crystal, symmetry, system, method, remark, result, experimental value
AsP, -, "neutral As antisite on the P site (AsP) (site 3 of 3) in a sheet, 36-atom supercell", DFT (PBEsol), -, thickness t measured between outermost atomic centres 2.480 Å; mean outward relaxation of the nearest neighbours around the defect 0.056 Å; maximum change in position of a host atom 0.117 Å, -
tetragonal BaO₂, -, -, DFT (PBEsol), -, average volume per atom 16.5 Å³/atom, volume 16.33 Å³/atom (diffraction)
SnPb₂GeS₄, "Pm, No. 6", -, rev-vdW-DF2, -, average interlayer spacing 11.32 Å, -
Sn₄Ge₃, "C2/m, No. 12", "(001) facet, 6.2 Å thick", DFT (PBE), -, work function φ 4.06 eV, -
M'-type TaYO₄, -, "(010) facet, 11.1 Å thick", DFT (PBE), -, computed bandgap energy 4.11 eV, "bulk TaYO4 (P2/c): band gap 5.1 eV (powder, absorption edge and luminescence excitation)"
Y2TaNbO8, P2, "N substituting for O (site 3 of 4), 6.25% N", mBJ, -, M_tot per cell 1 Bohr magnetons; maximum local spin moment 0.564 Bohr magnetons, -
ordered Ta₀.₅Nb₀.₅P, "Imm2, No. 44", "(010) facet, 6.7 Å thick", DFT (LDA), doubtful: it includes the strain energy of another functional's geometry, surface energy σ 3.11 J m-2, -
FeNi₃, "Pmmn, No. 59", "(100) facet, 6.1 Å thick", DFT (PBE), -, average DOS within approximately ±0.2 eV of the Fermi level 1.168 states/eV per atom; spin polarization ratio near the Fermi energy -77.87 %; maximum local spin moment 2.940 Bohr magnetons, -
Zn₉SnMg₂O₁₂, "P31m, No. 157", -, DFT (PBEsol), doubtful, harmonic mean of the directional hole effective masses 2.122 m_0, -
AlAgTe₂, "R3̄m, No. 166", "(112̄0) facet, 6.1 Å thick", DFT (PBE), -, average distance from each atom to its closest neighbor 2.782 Å; z_max − z_min of the slab's atomic positions 4.167 Å; smallest interatomic separation 2.728 Å, -
PbSi2N4, Pm, -, DFT (PBEsol), doubtful, harmonic mean of the directional hole effective masses 2.219 m_0, -
HfWO4, Cmmm, "(010) surface, 10.4 Å film", DFT (PBEsol), -, surface energy σ 1.04 J m-2, -
In4AsPSb2, Pm, -, DFT (PBE), -, ρ 5.219 g/cm³; average distance from each atom to its closest neighbor 2.686 Å; average distance between P and its 4 nearest neighbours 2.651 Å; average distance between As and its 4 nearest neighbours 2.728 Å, -
MnP-type NiGe, -, "(001) facet, 5.7 Å thick", DFT (PBEsol), -, work function φ 4.39 eV, -
rutile-type RuO₂, -, "neutral interstitial O (Oᵢ), in the ruthenium-rich limit, using a cell of 24 atoms", PET-OMAD-S (machine-learned potential), -, formation energy 4.37 eV, -
Pb₂Mo, "P6₂22, No. 180", "(0001) facet, 12.6 Å thick", DFT (PBEsol), -, surface energy σ 0.76 J m-2, -